Calculated properties

At the DFT-HSE06 level, monoclinic PdPtBi$_{2}$O$_{8}$ (space group P2/m, no. 10) shows a calculated E$_{g}$ of 0.00 eV. According to TASK, Ba2CrNbO6 (space group Fm-3m) (+1.6% uniaxial strain along [111]) (remark: not the ground state) has a calculated E$_{g}$ of 1.86 eV. At the SCAN level, trigonal HfZrSnSe$_{6}$ (space group P3m1, no. 156) (under 0.5 GPa) shows a calculated E$_{g}$ of 0.00 eV. At the DFT-HSE06 level, tetragonal Sn$_{2}$HfO$_{4}$ (space group P4$_{2}$/mbc, no. 135) shows a calculated E$_{g}$ of 2.71 eV. According to vdW-DF2, monoclinic Y$_{4}$Ag$_{4}$Se$_{3}$STe$_{4}$ (space group Pm, no. 6) has a calculated E$_{g}$ of 1.57 eV. According to DFT (LDA), monoclinic Rb$_{4}$CuAgP$_{2}$ (space group Cm, no. 8) has a calculated E$_{g}$ of 0.91 eV. According to mBEEF, tetragonal Sn$_{2}$TiO$_{4}$ (space group P4$_{2}$/mbc, no. 135) (uniaxial strain ε = -3% along [110]) has a calculated E$_{g}$ of 1.20 eV. When Sn2TiO4 (P42/mbc) is measured, the optical gap is 1.5 eV (roughly, the onset of the photovoltage, at an unstated temperature, by surface photovoltage spectroscopy, on a powder). According to rVV10, monoclinic C$_{4}$H$_{12}$Al$_{2}$B$_{12}$Cl$_{12}$ (space group P2$_{1}$/c, no. 14) (under 1 GPa) has a calculated E$_{g}$ of 3.09 eV. According to DFT-HSE06, trigonal Ti$_{4}$W$_{5}$ (space group P$\bar{3}$m1, no. 164) has a calculated E$_{g}$ of 0.00 eV. According to PBEsol+DMFT, NiAuSn (space group I4/mmm) has a calculated E$_{g}$ of 0.00 eV. At the DFT-r2SCAN level, VMoPt14 (space group Imm2) shows a calculated E$_{g}$ of 0.00 eV. At the DFT-PBEsol level, trigonal PdAuSb$_{2}$ (space group P$\bar{3}$m1, no. 164) shows a calculated E$_{g}$ of 0.00 eV. At the DFT-r2SCAN level, SrCaTi2O6 (space group P4/mmm) (on the lattice of SrCaHf2O6) shows a calculated E$_{g}$ of 1.95 eV. At the DFT-r2SCAN level, trigonal BaCr$_{2}$GaO$_{8}$ (space group P$\bar{3}$, no. 147) (spin polarization neglected) shows a calculated E$_{g}$ of 0.00 eV. According to optPBE-vdW, orthorhombic AgAuGa$_{2}$Se$_{4}$ (space group Fmm2, no. 42) has a calculated E$_{g}$ of 0.00 eV. According to MS-PBEl, rhombohedral Ta$_{5}$C$_{3}$P$_{2}$ (space group R$\bar{3}$m, no. 166) (uniaxial strain ε = +3% along [0001]) has a calculated E$_{g}$ of 0.00 eV. According to DFT-HSE06, RuPdSi (space group P4/nmm) (on the lattice of CoPdSi) has a calculated E$_{g}$ of 0.00 eV. At the DFT-HSE06 level, tetragonal Y$_{2}$Zn$_{2}$Pb (space group P4/mbm, no. 127) shows a calculated E$_{g}$ of 0.00 eV. At the rMS-RPBEl level, monoclinic Ba$_{2}$VO$_{3}$ (space group C2/m, no. 12) (with the lattice vectors of Sr$_{2}$VO$_{3}$) shows a calculated E$_{g}$ of 0.19 eV. At the SCAN level, CaTiF6 (space group Fm-3m) shows a calculated E$_{g}$ of 5.37 eV. According to DFT-r2SCAN, PbZn2S3 (space group P3m1) has a calculated E$_{g}$ of 1.07 eV. At the DFT-r2SCAN level, CoAl6 (space group R-3m) shows a calculated E$_{g}$ of 0.00 eV. According to PBEsol+DMFT, orthorhombic YNiO$_{3}$ has a calculated E$_{g}$ of 0.00 eV. According to MGGAC, hexagonal CsNiF$_{3}$ (spin-polarized, FM) has a calculated E$_{g}$ of 3.95 eV.